First-principles data

When Ba3MgTaNbO9 (space group P3m1) is calculated with HSE06, the calculated Eg^dir is 4.73 eV, the calculated fundamental gap including spin–orbit effects is 4.49 eV and the calculated SOC-corrected minimum direct gap is 4.65 eV.
When Rb2K2O(NO2)2 (space group Immm) is calculated with HSE06, the calculated Eg^dir is 1.64 eV, the calculated fundamental gap including spin–orbit effects is 1.41 eV and the calculated SOC-corrected minimum direct gap is 1.64 eV.
When CrNbI6 (space group Cm) is calculated with HSE06, the calculated Eg^dir is 0.84 eV.
We ran HSE06 on 9R perovskite BaSiO3 and found that its calculated Eg^dir is 5.59 eV and its calculated fundamental gap including spin–orbit effects is 5.32 eV.
We ran HSE06 on KAgBr6 (space group P-1) and found that its calculated Eg^dir is 2.05 eV and its calculated fundamental gap including spin–orbit effects is 2.00 eV.
We ran HSE06 on Ca2InO3F (space group P4/nmm) and found that its calculated Eg^dir is 4.67 eV and its calculated fundamental gap including spin–orbit effects is 3.64 eV.
When Cs2SnGeBr6 (space group Fm-3m) is calculated with HSE06, the calculated Eg^dir is 0.78 eV, the calculated fundamental gap including spin–orbit effects is 0.50 eV and the calculated SOC-corrected minimum direct gap is 0.50 eV. Experimentally, Cs2SnGeBr6 (alloy, Pm-3m) has a band gap of 1.9 eV (diffuse reflectance).
We ran HSE06 on LaThTaN4 (space group I4mm) and found that its calculated Eg^dir is 1.13 eV, its calculated fundamental gap including spin–orbit effects is 0.97 eV and its calculated SOC-corrected minimum direct gap is 0.98 eV.
When C15H16O4S (space group P-1) is calculated with HSE06, the calculated Eg^dir is 4.05 eV and the calculated fundamental gap including spin–orbit effects is 4.05 eV.
When Hg(BF4)Cl (space group C2/m) is calculated with HSE06, the calculated Eg^dir is 4.12 eV, the calculated fundamental gap including spin–orbit effects is 3.96 eV and the calculated SOC-corrected minimum direct gap is 4.11 eV.
When AgAuBr2F3 (space group P-1) is calculated with HSE06, the calculated Eg^dir is 1.55 eV and the calculated fundamental gap including spin–orbit effects is 1.45 eV.
We ran HSE06 on NaP3O8 (space group C2/m) and found that its calculated Eg^dir is 6.73 eV and its calculated fundamental gap including spin–orbit effects is 6.66 eV.
We ran HSE06 on Bi2(SO4)3 (space group R-3c) and found that its calculated Eg^dir is 5.38 eV, its calculated fundamental gap including spin–orbit effects is 4.17 eV and its calculated SOC-corrected minimum direct gap is 4.17 eV.
When NaAgMoCl6 (space group P-31c) is calculated with r2SCAN+U, the calculated Eg^dir is 0.69 eV.
We ran HSE06 on MnHClF2 (space group P21/m) and found that its calculated Eg^dir is 5.83 eV.
We ran HSE06 on TlPdCl6 (space group C2/m) and found that its calculated Eg^dir is 1.19 eV.